{"compound": "rock salt potassium bromide", "space_group": "Fm-3m, #225", "system": "cell and ions relaxed in r2SCAN+rVV10", "observed": "band gap = 7.4 eV", "method": "GLLB-SC", "calculated least direct gap [eV]": 8.53}
{"compound": "AlN", "space_group": "F-43m", "observed": "AlN (F-43m): smallest direct gap = 5.93 eV (film, spectroscopic ellipsometry)", "method": "r2SCAN+rVV10", "calculated least direct gap [eV]": 4.84}
{"compound": "Ba₃Dy₂P₄S₁₆", "space_group": "Pbcn, #60", "system": "structure from r2SCAN relaxation", "method": "r2SCAN0", "remark": "4f levels left out", "calculated least direct gap [eV]": 4.35}
{"compound": "antifluorite dimagnesium germanide", "system": "structure from r2SCAN relaxation", "observed": "smallest direct gap = 1.64 eV (antifluorite, E0 transition at k = 0, tentative assignment, electroreflectance)", "method": "HSE06", "calculated least direct gap [eV]": 1.75}
{"compound": "praseodymium scandium oxide", "space_group": "Pnma, #62", "observed": "band gap = 4.74 eV", "method": "PBE0", "remark": "4f levels left out", "calculated least direct gap [eV]": 6.86}
{"compound": "K₃Cu₃Th₂S₇", "space_group": "Cmcm, #63", "system": "structure from r2SCAN relaxation", "observed": "optical gap = 2.49 eV (at an unstated temperature, by optical spectroscopy)", "method": "HISS", "calculated least direct gap [eV]": 2.63}
{"compound": "Li2ZnSnSe4", "space_group": "Pc", "system": "on the r2SCAN structure", "observed": "band gap = 1.87 eV (monoclinic)", "method": "mBJ", "calculated least direct gap [eV]": 2.47}
{"compound": "Mg₇Si₄O₁₄(OH)₂", "space_group": "C2, #5", "method": "PBE0", "calculated least direct gap [eV]": 7.18}